{"compound": "NiCdSn8", "space_group": "No. 21", "method": "GGA-PBEsol", "average DOS within approximately ±0.2 eV of the Fermi level [states/eV per atom]": 0.477}
{"compound": "InAl7", "space_group": "No. 123", "method": "r²SCAN", "average DOS within approximately ±0.2 eV of the Fermi level [states/eV per atom]": 0.362}
{"compound": "CoMn", "space_group": "Pmmn", "method": "optB88-vdW", "average DOS within approximately ±0.2 eV of the Fermi level [states/eV per atom]": 1.567}
{"compound": "ScBN2", "space_group": "No. 38", "method": "DFT-LDA", "average DOS within approximately ±0.2 eV of the Fermi level [states/eV per atom]": 0.071}
{"compound": "SnSi2", "space_group": "Fm-3m", "method": "GGA-PBE", "average DOS within approximately ±0.2 eV of the Fermi level [states/eV per atom]": 0.618, "Fermi-surface average of vF [10⁵ m/s]": 10.48, "energy difference ΔE with respect to the P3m1 phase [meV per atom]": 587.4}
{"compound": "Al3N2As", "space_group": "P3m1", "system": "on the lattice of Al3N2P", "method": "r²SCAN", "average DOS within approximately ±0.2 eV of the Fermi level [states/eV per atom]": 0.162}
{"compound": "InGa2N2As", "space_group": "No. 156", "system": "-3% (11-20) biaxial strain", "method": "PBE+SOC", "average DOS within approximately ±0.2 eV of the Fermi level [states/eV per atom]": 0.097}
{"compound": "SnGe2Si5", "space_group": "No. 156", "system": "-1.6% (0001) biaxial strain", "method": "r²SCAN", "average DOS within approximately ±0.2 eV of the Fermi level [states/eV per atom]": 0.113, "total energy per atom referenced to zero strain [meV per atom]": 7.027, "mean in-plane stress σ∥ (positive = tensile) [GPa]": -3.108}
{"compound": "TaC", "space_group": "No. 187", "system": "cell parameters taken from TaN", "method": "GGA-PBE", "average DOS within approximately ±0.2 eV of the Fermi level [states/eV per atom]": 0.717, "Fermi-surface average of vF [10⁵ m/s]": 4.163}
{"compound": "SrCaRu2O6", "space_group": "No. 121", "method": "GGA-PBEsol", "average DOS within approximately ±0.2 eV of the Fermi level [states/eV per atom]": 0.849}
{"compound": "Mn3GaN", "space_group": "No. 221", "method": "GGA-PBE", "average DOS within approximately ±0.2 eV of the Fermi level [states/eV per atom]": 0.729, "spin polarization near the Fermi level [%]": -29.98, "max. atomic spin moment ms [μB]": 1.048, "experiment": "ordered moment 2.34 μB (cubic, for Mn, 4.2 K)"}
{"compound": "Ti2NbCN2", "space_group": "No. 164", "system": "-4.5% (0001) biaxial strain, out-of-plane dimension fixed", "method": "r²SCAN", "remark": "doubtful: the k-mesh, or the interpolation on it, may be too coarse", "average DOS within approximately ±0.2 eV of the Fermi level [states/eV per atom]": 0.324}
{"compound": "Fe3RhN", "space_group": "No. 221", "method": "r²SCAN", "average DOS within approximately ±0.2 eV of the Fermi level [states/eV per atom]": 0.660, "spin polarization near the Fermi level [%]": -76.97, "max. atomic spin moment ms [μB]": 2.915}
{"compound": "SrNiOTe", "space_group": "Cmcm", "method": "r²SCAN", "average DOS within approximately ±0.2 eV of the Fermi level [states/eV per atom]": 0.275}
{"compound": "BaLaNi2O6", "space_group": "P4/mmm", "method": "GGA-PBEsol", "average DOS within approximately ±0.2 eV of the Fermi level [states/eV per atom]": 0.799}
{"compound": "LaNiAl2", "space_group": "No. 65", "system": "+1.5% (001) biaxial strain", "method": "LAK", "average DOS within approximately ±0.2 eV of the Fermi level [states/eV per atom]": 0.679}
{"compound": "rock-salt ZnTe", "space_group": "No. 225", "method": "r²SCAN", "average DOS within approximately ±0.2 eV of the Fermi level [states/eV per atom]": 0.441, "Fermi-surface average of vF [10⁵ m/s]": 5.970}
{"compound": "LiZn", "space_group": "No. 123", "method": "GGA-PBE", "average DOS within approximately ±0.2 eV of the Fermi level [states/eV per atom]": 0.323, "Fermi-surface average of vF [10⁵ m/s]": 10.59}
{"compound": "LiSnO3", "space_group": "No. 99", "method": "GGA-PBEsol", "average DOS within approximately ±0.2 eV of the Fermi level [states/eV per atom]": 0.690}
{"compound": "B2 FeAl", "method": "GGA-PBEsol", "average DOS within approximately ±0.2 eV of the Fermi level [states/eV per atom]": 1.062, "Fermi-surface average of vF [10⁵ m/s]": 3.210, "spin polarization near the Fermi level [%]": -73.50, "max. atomic spin moment ms [μB]": 0.734, "experiment": "ordered moment 0 μB (for Fe)"}
{"compound": "MoIr", "space_group": "No. 164", "method": "LDA (VWN)", "average DOS within approximately ±0.2 eV of the Fermi level [states/eV per atom]": 0.801, "Fermi-surface average of vF [10⁵ m/s]": 4.853}
{"compound": "HfMo3N4", "space_group": "No. 164", "system": "-4.5% (0001) biaxial strain, out-of-plane dimension fixed", "method": "optB88-vdW", "average DOS within approximately ±0.2 eV of the Fermi level [states/eV per atom]": 0.332}
{"compound": "TiTa2NbC4", "space_group": "P2/m", "system": "+0.75% biaxial strain in the (001) plane", "method": "GGA-PBE", "average DOS within approximately ±0.2 eV of the Fermi level [states/eV per atom]": 0.348}
{"compound": "RuCoTiSi6", "space_group": "No. 107", "method": "AM05", "average DOS within approximately ±0.2 eV of the Fermi level [states/eV per atom]": 0.436}